DFT results

Q: What does r2SCAN give for H1 Li3 Mo1 O5 [P-1]?
A: The shear modulus is 42 GPa and the Young's modulus is 104 GPa.

Task: estimate the r2SCAN result for Ge1 Ho1 Li1 [P-62m] (remark: 4f moments left out).
Answer: net moment 0.0 μB per atom

Q: What does r2SCAN give for Al2 Fe1 Rh3 Ti1 Zn1 [Pmm2]?
A: The density is 8.23 g/cm³, the cohesive energy is 5.06 eV/atom and the states at Fermi level is 0.211 per eV per atom.

Task: estimate the r2SCAN result for Hf1 O2 [Pbcn].
Answer: volume 12 Å³ per atom
Experiment gives Hf1 O2 (P21/c) a volume of 11.53 Å³/atom (diffraction).

Q: What does r²SCAN+U give for O28 Tc3 Ti5 Y8 [R-3m]?
A: The energy of formation is -3.4 eV per atom.

Task: estimate the r²SCAN+rVV10 result for Cd3 O5 Te1 [P-1].
Answer: volume 14 Å³ per atom

Task: estimate the r²SCAN+rVV10 result for Hg1 P1 Rb2 [P63/mmc].
Answer: density 4.81 g/cm³, energy above competing phases 42 meV/atom and cohesive energy 1.87 eV/atom

Q: What does r2SCAN give for Al4 Ir2 Mn1 [R-3m]?
A: The gain of a spin spiral over the lowest collinear order is 0.0 meV per magnetic atom, the twist of the spin spiral is 0 ° per nm, the angle from collinear of the spiral's nearest spins that turn is 0.00 ° and the share of a twist's cost that competing couplings take away is 20 %.

Q: What does r²SCAN+rVV10 give for F4 Ti1 [Fdd2]?
A: The volume is 12 Å³ per atom.

Q: What does r2SCAN give for Ba2 O7 Ru2 [Ima2]?
A: The gain of the lowest order found, collinear or not, over the try's own is 0.0 meV per magnetic atom, the gain of a non-collinear order with the crystal held is 0.0 meV per magnetic atom, the gain of a non-collinear order over the lowest collinear one is 0.0 meV per magnetic atom, the gain of a non-coplanar order over the lowest flat or collinear one is 0.0 meV per magnetic atom, the lead of the lowest order, collinear or not, over parallel spins is 96 meV per magnetic atom and the magnetisation with spins free to turn is 0.00 T.

Task: estimate the r²SCAN+U result for O1 V1 [Cmcm].
Answer: largest atomic moment 2.15 μB, magnetisation 0.00 T and lead of parallel spins over the best other order -423 meV per magnetic atom

Q: What does r²SCAN+rVV10 give for TiNb3Se6 [P6322]?
A: The largest atomic moment is 0.82 μB, the magnetisation is 0.00 T, the size of the spin polarisation at Fermi level is 0.00 % and the lead of parallel spins over the best other order is -61 meV per magnetic atom.